Calculated properties

Hg2TeBr3 [P21/c], neutral Te-on-Hg antisite (4-fold site), 24-atom cell, from the pure elements
functional: optB88-vdW
E_form: 1.2 eV

UB2O6, sheet
functional: HISS
electron affinity (EA): 3.8 eV

Rb₂HfClBr₅ [I4mm, No. 107], neutral Br_Cl, 36-atom cell, from the pure elements
functional: PBEsol
E_form: 0.4 eV

RhPt₂B [Pmmn, No. 59]
functional: SG4
density of states within about 0.2 eV of the Fermi energy: 0.700 states/eV per atom

Ag3PS4 [Pmn21], Cr substituting for P, 1 in 4
functional: LDA
net magnetic moment of the simulation cell (spin only): 1 μ_B
largest atomic spin magnetic moment: 1.266 μ_B

Nb₂WSe₂Te₄ [P3m1, No. 156], neutral V_Nb (site 2 of 2), 36-atom cell
functional: r2SCAN
density of states within about 0.4 eV of the Fermi energy: 0.449 states/eV per atom

BaSrSnO4 [Cmc21]
functional: PBEsol
mean atomic volume: 16 Å^3/atom

ZrTa₂Al₄ [I4/mmm, No. 139]
functional: LDA
density of states within about 0.4 eV of the Fermi energy: 0.431 states/eV per atom

Y₈P₃Te₄Se [R3̄m, No. 166], Lu_Y (next to 3 P and 3 Te), 1 in 16
functional: LDA
density of states within about 0.4 eV of the Fermi energy: 0.382 states/eV per atom

FePS [P2₁/c, No. 14], Si_P, 12.5% Si
functional: LDA
remark: doubtful: the moment doesn't fit the electron count, so bands are partly filled on this k-mesh
net magnetic moment of the simulation cell (spin only): 0.848 μ_B
largest atomic spin magnetic moment: 0.360 μ_B

keatite (SiO₂) [P4₃2₁2, No. 96], Zn_Si (site 1 of 2), 1 in 12
functional: PBEsol
net magnetic moment of the simulation cell (spin only): 2 μ_B
largest atomic spin magnetic moment: 0.319 μ_B

Lu₂MoO₆ (101) surface [I4̄2m, No. 121], 15.4 Å film
functional: PET-MAD-S 1.6 (machine-learned potential)
γ_surf: 0.9 J m-2

HfZrBi [I4mm], (110) surface, 10.6 Å film
functional: TM
remark: doubtful: it includes the strain energy of another functional's geometry
γ_surf: 1.5 J m-2

Pb₄SSe₂Te (110) surface [P4/mmm, No. 123], 15.4 Å film
functional: optPBE-vdW
ionization potential: 4.5 eV

Mg₂Zn₅O₇ [Imm2, No. 44], Hg_Zn (site 1 of 3), 1 in 10
functional: r2SCAN+D3(BJ)
substitutional energy: 3.0 eV

YZn₃ [Pnma, No. 62]
functional: PBEsol
density of states within about 0.4 eV of the Fermi energy: 0.473 states/eV per atom

MgLa2Zn3Ga4 [C222], Sn substituting for Ga (site 2 of 3), 1 in 12
functional: PBEsol
density of states within about 0.4 eV of the Fermi energy: 0.324 states/eV per atom

BiSbSeTe2 [Cm]
functional: MACE-MPA-0+D3(BJ) (machine-learned potential)
remark: without LO-TO splitting
highest phonon wavenumber at q = 0 (without LO–TO splitting): 175 cm⁻¹

Mn4GaAl5 [C2/m], (100) surface, 17.7 Å film
functional: PBEsol+DMFT
maximum dynamically screened moment of a d shell in the paramagnetic state: 3.571 μ_B
largest instantaneous d-shell magnetic moment: 3.695 μ_B

AuTe2Cl [Cm], (010) surface, 4.0 Å film
functional: PBEsol
remark: doubtful: the gap is so narrow that the bands may be crossed or inverted
theoretical direct gap E_g,dir: 0.028 eV

La₂Ag₄ZnGa₃ [P4̄m2, No. 115], neutral Zn_Ag (site 2 of 3), 30-atom cell, from the pure elements
functional: HSE06
remark: doubtful: it includes the strain energy of another functional's geometry
E_form: -0.4 eV

SnGeO4 [Pmmm], Bi substituting for Sn (site 2 of 2), 1 in 6
functional: vdW-DF3-opt2
remark: doubtful: it includes the strain energy of another functional's geometry
substitutional energy: 3.3 eV

VMn₂Ga [Fm3̄m, No. 225]
functional: r2SCAN
remark: doubtful
density of states within about 0.4 eV of the Fermi energy: 0.464 states/eV per atom
DOS spin polarization near E_F: 2.86 %
largest atomic spin magnetic moment: 3.381 μ_B
observed: ordered moment 1.28 μB (for Mn, with roughly 8% anti-site disorder, at 6 K, by neutron diffraction)

LaCoIrGe2 [I-4m2], (100) surface, 6.1 Å film
functional: HSE06
theoretical energy band gap: 0.0 eV